Compound & Space group & Case & Theory & Result & expt. \\
\hline
Ba1 In2 Se4 & #66 & - & DFT-PBE & theoretical smallest direct band-gap energy E$_g$,dir 1.83 eV & Ba1 In2 Se4 (Fddd): band gap 2.62 eV (single crystal, 11 K, optical energy gap) \\
Ca4 O5 V1 & #166 & - & r²SCAN+U+rVV10 & mean atomic volume 13 Å³/atom & - \\
LiMn2FeO4 & I-42m & - & DFT (r2SCAN) & magnetization M 0.6 Bohr magnetons per atom & - \\
CdGeO$_3$ ilmenite & #148 & - & r²SCANh & mean atomic volume 11 Å³/atom & CdGeO3 (C2/c): volume 13.41 Å³/atom (diffraction) \\
F6 Fe2 Na1 & #1 & start: HSE06 & DFT (HSE06) & HSE06 generalized Kohn–Sham gap underlying the G₀W₀ calculation 1.66 eV & - \\
PbF3 & R-3 & - & DFT (r2SCAN) & theoretical smallest direct band-gap energy E$_g$,dir 3.14 eV & - \\
γ-SrRh$_2$As$_2$ & - & - & r²SCAN+rVV10 & magnetization M 0.0 Bohr magnetons per atom & - \\
Cu1 Ge1 S3 Y1 & #63 & - & hybrid DFT (HSE06) & theoretical smallest direct band-gap energy E$_g$,dir 2.30 eV; mass per unit volume 4.46 g/cm³; formation energy ΔE$_{cp}$ relative to the most competing phases 178 meV atom⁻¹ & - \\
Br1 Cl2 Cs1 & #62 & - & r²SCAN+rVV10 & mass per unit volume 3.48 g/cm³; formation energy ΔE$_{cp}$ relative to the most competing phases 10 meV atom⁻¹; cohesion energy 2.55 eV/atom & - \\
Fe1 H1 O2 & #13 & - & r²SCAN+rVV10 & largest atom-resolved magnetic moment 3.73 μB; net magnetization 0.00 T; energy advantage of parallel spin alignment over the best alternative arrangement -376 meV per magnetic atom & Fe1 H1 O2 (α (goethite), Pnma): ordered moment 4 μB (for Fe); Fe1 H1 O2 (goethite, Pnma): saturation magnetisation 0.0025 T (weak moment from uncompensated spins at vacancies) \\
Cs2Au2Bi & P-3m1 & - & DFT (r2SCAN) & magnetization M 0.0 Bohr magnetons per atom & - \\
Cu1 In1 P2 Se6 & #163 & - & r²SCAN+rVV10 & mass per unit volume 5.07 g/cm³; formation energy ΔE$_{cp}$ relative to the most competing phases 13 meV atom⁻¹; cohesion energy 3.30 eV/atom & - \\
Fe1 Mo1 O7 Y2 & #74 & u: 6.8, double counting: following, kelvin: 600 & PBEsol+DMFT at 600 K with U = 6.8 eV & minimum of the magnetic-ion character at the VBM and at the CBM (DMFT, 0 if gapless or if the gap is set by a wide band) 0.0 % & - \\
Br4 Si1 & #14 & - & r²SCAN+D4 & magnitude of the lattice energy 52.8 kJ/mol & - \\
Mg2 N2 Sr1 & #164 & - & DFT-PBE & magnetization M 0.0 Bohr magnetons per atom & - \\
Co1 Li2 O4 Sn1 & #10 & - & PBEsol+DMFT at 600 K, paramagnetic & maximum instantaneous local moment along a single axis (DMFT) 2.90 μB; largest long-time local moment (z component, paramagnetic DMFT) 2.9 μB; E$_g$ (DMFT, paramagnetic) 2.7 eV & - \\
As2 Mg1 Si1 & #33 & - & DFT (r2SCAN) & enthalpy of formation -0.4 eV/atom & - \\
Fe3 Ti1 & #225 & - & DFT (r2SCAN) & theoretical band-gap energy 0.0 eV & - \\
F6 Fe1 Li3 & #148 & - & DFT (r2SCAN) & enthalpy of formation -2.9 eV/atom & - \\
half-Heusler LiZnP & - & - & DFT (r2SCAN) & mean atomic volume 15 Å³/atom & volume 16.08 Å³/atom (diffraction) \\
Na1 O2 V1 & #166 & - & r²SCAN+U & theoretical smallest direct band-gap energy E$_g$,dir 1.49 eV & - \\
K2 O3 Rh1 & #63 & - & DFT (r2SCAN) & mass per unit volume 3.84 g/cm³; formation energy ΔE$_{cp}$ relative to the most competing phases 113 meV atom⁻¹; cohesion energy 3.79 eV/atom; DOS(E$_F$) 0.52 per eV per atom & - \\
Nb2WAu2 & P4/nmm & - & DFT (r2SCAN) & mean atomic volume 17 Å³/atom & - \\
Be1 F1 Li1 O4 S1 & #11 & - & hybrid DFT (HSE06) & theoretical smallest direct band-gap energy E$_g$,dir 8.67 eV; mass per unit volume 2.56 g/cm³ & - \\